PdPtF6 (R-3): calculated and measured properties

Lattice constant a. Measurements give 5.038 Å (diffraction) and 5.04 Å (LiSbF6 type). Calculations give 5.264 Å with DFT (PBE), 5.033 Å with r2SCAN meta-GGA and 5.043 Å with DFT (PBEsol).

Curie-Weiss temperature. In the lab it is 22 K (LiSbF6 type). Calculations give 60 K with r2SCAN meta-GGA.

Curie temperature. Measurements give 25 K. Calculations give 51 K with r2SCAN meta-GGA.